First-principles data

Ag₂Cu₂Sn [I4mm, no. 107] by LDA (remark: doubtful: it relaxed to a cell whose proportions differ from the given one's by over 8%) → formation energy per atom 0.1 eV per atom
Hf₂ZrNi₄Sb₄ [I4̄2m, no. 121] by r²SCAN → formation energy per atom -0.7 eV per atom
InAl₃PAs₃ [Pmm2, no. 25], P = 4 GPa by GGA-PBEsol (remark: without LO-TO splitting) → ω_max(Γ) 430 cm-1
RbInO₂ [R3̄m, no. 166], [0001] axis strained uniaxially by +1.5% by r²SCAN → average transverse strain -0.260 %
ZrHf₃C₄ [Cmmm, no. 65], constrained to the ZrTa₃C₄ lattice by HSE03 → DOS near E_F (about ±0.2 eV) 0.103 states/eV per atom
Mg₃Pt₂ZnSi₂ [P3m1, no. 156] by r²SCAN → mean atomic volume 16 A^3/atom
Sr₂HfO₄ [Pbam, no. 55], under biaxial strain of +3% in the (001) plane, other dimensions fixed by HSE (remark: without LO-TO splitting) → ω_max(Γ) 612 cm-1
AlNbO₄ [P2₁2₁2, no. 18] by revTPSS (remark: doubtful: it includes the strain energy of another functional's geometry) → formation energy per atom -2.8 eV per atom
C₆N₆O₃ [P6₃/m, no. 176], P = 1 GPa by DD-r²SCANH → computed lowest direct bandgap 4.839 eV
Cr₂RuIr₅ [I4/mmm, no. 139] by GGA-PBEsol (remark: doubtful: the cell and its end members may not have kept one structure) → CrIr₃–CrRu₃ mixing energy (Pm3̄m endmembers as reference) -18.27 meV/atom
SiC [P42/mnm], -3% uniaxial strain along [100], other dimensions held by PBE0 → computed energy band gap 3.7 eV [measured: unstrained SiC (α (wurtzite), P63mc): band gap 3.3 eV (indirect)]
Cs3KLi2P2 [Pm] by GGA-PBEsol → computed lowest direct bandgap 1.039 eV
Zn₂Cd₃SSe₄ [Imm2, no. 44] by PET-MAD-S 1.6 (machine-learned potential) (remark: without LO-TO splitting) → ω_max(Γ) 286 cm-1
AlSb [P6₃/mmc, no. 194] by HSEsol → mean atomic volume 23 A^3/atom [measured: AlSb (F-43m): volume 28.86 Å³/atom (diffraction)]
Na₂AgCl₃ [Immm, no. 71] by PBE0 → bulk modulus B_0 30 GPa
HfTaNbC₃ [I4mm, no. 107] by r²SCAN → a-axis lattice constant 3.200 Å, c lattice constant 13.55 Å, mass density 11.69 g/cc, average nearest-neighbor distance 2.236 Å